Calculated properties

HgSn2SeTe2 (P-3m1) / PET-OMAD-S (machine-learned potential) / atomic volume 27.9 Å3/atom
Mo3C2 (P63/mmc) / DFT-PBEsol / atomic volume 11.9 Å3/atom
NbHf2TiO8 (Pmmm), +2.4% equibiaxial strain in (100) / DFT-PBEsol / first-shell Hf bond distance (max.) 2.103 Å / out-of-plane strain normal to (100) -1.633 %
Al2FeLa3O9 (P-3m1) / DFT-PBE (remark: doubtful) / magnetization M 0.33 μB/atom
GeSn5N8 (Pm) / PET-OMat-S (machine-learned potential) / lowest zone-center optical phonon frequency (negative if imaginary) -155.3 cm^-1
CoIr2NiSi4 (Pm), at 12 GPa / DFT-PBE / atomic volume 12.5 Å3/atom
cubic indium(III) arsenide (F-43m), [001], [110] shear strain component = +1.8% / PBE+D3 / calculated band gap 0.00 eV; vs lab value: unstrained InAs (sphalerite, F-43m): band gap 0.36 eV (at Γ)
ditantalum nitride (P-3m1) / DFT-PBE / a 3.104 Å / c-axis length 4.881 Å / calculated density 15.32 g/cm³ / nearest-neighbor distance averaged over all atoms 2.180 Å; vs lab value: a = 3.048, c = 4.918 Å (Mo2C type, pseudohexagonal); Ta2N (hexagonal): density 15.81 g/cm³
CuLi3 (Pm-3m) / DFT-PBEsol / K_0 28 GPa
RuIr4Co3 (P2) / DFT-PBEsol / distance from iridium to the closest atom in its first coordination shell 2.583 Å / first-shell Ir bond distance (max.) 2.684 Å
AlCr4CuTe8 (F-43m) / DFT-PBE / a 11.38 Å / calculated density 5.953 g/cm³ / nearest-neighbor distance averaged over all atoms 2.664 Å / distance from copper to the closest atom in its first coordination shell 2.624 Å / first-shell Cu bond distance (max.) 2.624 Å
GeSi2 (I-4m2) / HSEsol / calculated band gap 1.07 eV
SnCdS2 (R-3m) / SevenNet-l3i5 (machine-learned potential) / atomic volume 22.9 Å3/atom
Si2N2O (Cmc21), +1% biaxial strain in the (001) plane, other dimensions held / PBE+D3(BJ) / harmonic mean of the directional hole effective masses 2.086 mₑ
ordered Hg0.5Cd0.5Se0.5Te0.5 (I-4m2) / r2SCANh (remark: doubtful: it includes the strain energy of another functional's geometry) / energy relative to the Pmm2 ordering -0.971 meV atom⁻¹
CdZn5O6 (Pmm2), +0.8% biaxial strain in the (001) plane / PET-OMAD-S (machine-learned potential) / E_strained − E_unstrained 0.396 meV atom⁻¹ / average in-plane stress (tensile positive) 0.652 GPa
hexagonal H4NF / r2SCAN+D4 / K_0 31 GPa
CdInYEr (F-43m), lattice parameters set to ErYHgCd values / DFT-PBEsol / magnetization M 0.62 μB/atom
MgScYO4 (Aem2), at 6 GPa / DFT (LDA) / calculated lowest direct band-gap energy E_dir 3.543 eV
HgCd2SeTe2 (I-4m2) / DFT-PBEsol / a 4.516 Å / c-axis length 18.99 Å / calculated density 6.513 g/cm³ / nearest-neighbor distance averaged over all atoms 2.737 Å
ordered In0.25Ga0.75Se0.75S0.25 (P3m1) / r2SCAN+D3(BJ) / a 3.770 Å / c-axis length 16.19 Å / calculated density 4.942 g/cm³ / nearest-neighbor distance averaged over all atoms 2.468 Å / distance from indium to the closest atom in its first coordination shell 2.589 Å / first-shell In bond distance (max.) 2.611 Å
gamma′-Fe4C (Pm-3m), +3% uniaxial strain along [111], other dimensions held / DFT-PBE / electronic density of states near the Fermi level (within about 0.2 eV) 1.130 states/eV per atom / electron spin polarization in an energy window around E_F -57.26 % / largest atomic spin magnetic moment 3.033 Bohr magnetons / σ (uniaxial, tension positive) 6.948 GPa
BiNa3O4 (I-42m) / hybrid DFT (HSE06) / calculated band gap 3.03 eV; vs lab value: BiNa3O4 (monoclinic, P2/c): band gap 2.61 eV (powder)
ZrW2 (Fd-3m) / revPBE / atomic volume 18.9 Å3/atom; vs lab value: volume 18.40 Å³/atom (diffraction)